Calculations on Ta2MoCo9 (space group R3m) with PBEsol yield a mass per unit volume of 12.03 g cm⁻³, an average nearest-neighbour interatomic distance of 2.449 Å, a lattice parameter along the a axis of 5.067 Å, a unit-cell parameter c of 18.40 Å and an average distance from the Mo site to its 12 nearest neighbors of 2.527 Å.
Calculations on ordered Mg₀.₅Zn₀.₅O (space group Pm) (-0.75% biaxial strain in the (001) plane) with PBE yield an average volume per atom of 12.2 Å³/atom.
With LDA, we obtain for cubic Sr₂ZnMoO₆ an average volume per atom of 11.9 Å³/atom. Experimentally, Sr2ZnMoO6 (I4/m) has a volume of 12.46 Å³/atom (diffraction).
Calculations on Pb₂SnTiO₆ (space group P4/mmm) with PBE yield a directional harmonic mean hole mass ⟨1/m_h*⟩⁻¹ of 0.483 mₑ.
With PBE, we obtain for a freestanding sheet of lead(II) sulfide (on the lattice of SnS) a calculated bandgap energy of 1.29 eV.
With PBE0@PBE, we obtain for hafnium carbide (space group P6₃mc) (-1.5% biaxial strain in the (0001) plane, other dimensions held) a calculated bandgap energy of 2.06 eV.
Calculations on mercury selenide (space group P3₁21) (on the lattice of HgS) with r2SCAN+D3(BJ) (remark: doubtful) yield a density of states within about 0.2 eV of the Fermi energy of 0.382 states/eV per atom.
Calculations on Al7P2As5 (space group R3m) with LDA (remark: doubtful: it includes the strain energy of another functional's geometry) yield a formation energy of -0.53 eV per atom.
Calculations on molybdenum sulfide selenide (space group C2/m) (+2% biaxial strain in the (100) plane) with GFN1-xTB (tight binding) (remark: doubtful: it relaxed to a cell whose proportions differ from the given one's by over 8%) yield an average volume per atom of 19.7 Å³/atom.
Calculations on 1T-tin diselenide (space group P3̄m1) with rev-vdW-DF2 yield a lowest optical phonon frequency at Γ (imaginary shown as negative) of 119.5 1/cm.
With rVV10, we obtain for ZnGe₂SnO₅ (space group P3m1) (remark: doubtful) a unit-cell parameter c of 14.89 Å.
With PBEsol, we obtain for 14H-silicon carbide (space group P3m1) a lattice parameter along the a axis of 3.085 Å, a unit-cell parameter c of 35.31 Å, a mass per unit volume of 3.204 g cm⁻³, an average nearest-neighbour interatomic distance of 1.889 Å, a shortest bond length from C to its first coordination sphere of 1.888 Å and a longest C bond length in the first coordination shell of 1.897 Å. In experiments on SiC (P3m1), a = 3.08, c = 35.277 Å (diffraction). In experiments on SiC (6H, P63mc), the density is 3.211 g/cm³ (293 K).
Calculations on Ba₂TiSnO₆ (space group P4/mmm) with r2SCAN+rVV10 yield a CBM effective mass of 0.39 mₑ.
Calculations on low quartz (silica) (+1% biaxial strain in the (0001) plane) with PBE yield a ΔE vs. the undeformed cell of 0.344 meV atom⁻¹ and an average in-plane stress (tensile positive) of 0.793 GPa.
With r2SCAN, we obtain for ZrHf2SiO8 (space group Pm) an average volume per atom of 11.4 Å³/atom.
Calculations on ordered CdTe₀.₂₅S₀.₇₅ (space group P4̄3m) (+2.4% uniaxial strain along [111]) with r2SCAN yield a lowest optical phonon frequency at Γ (imaginary shown as negative) of 47.37 1/cm.
With PBE+rVV10L, we obtain for In₄AlSbAs₆ (space group C222) a density of states within about 0.4 eV of the Fermi energy of 0.205 states/eV per atom.
With LDA, we obtain for BaCaHf2O6 (space group P4mm) a directional harmonic mean hole mass ⟨1/m_h*⟩⁻¹ of 1.717 mₑ.
Calculations on WPtSi (space group Pnma) (on the lattice of TiPtSi) with PBEsol yield an average nearest-neighbour interatomic distance of 2.395 Å and an average distance from the W site to its 15 nearest neighbors of 2.932 Å.
With r2SCAN, we obtain for ordered In₀.₅Al₀.₅Sb (space group P3m1) an average volume per atom of 32.3 Å³/atom.
With PBEsol, we obtain for AlB₃P₄ (space group P4̄3m) (+0.5% uniaxial strain along [111]) (remark: doubtful) an average high-frequency dielectric constant of 10.10.
With PBE, we obtain for FeCo₉ (space group Amm2) (-2% uniaxial strain along [010]) a longest Fe bond length in the first coordination shell of 2.531 Å and a mean lateral strain ε_lat of 0.646 %.
With PBE, we obtain for Ti₁₃Cr₈Al₉ (space group R3m) a magnetic moment per atom of 0.54 μB per atom.
With PBE, we obtain for L12 Fe₃Ni (space group Pm3̄m) an average volume per atom of 11.6 Å³/atom.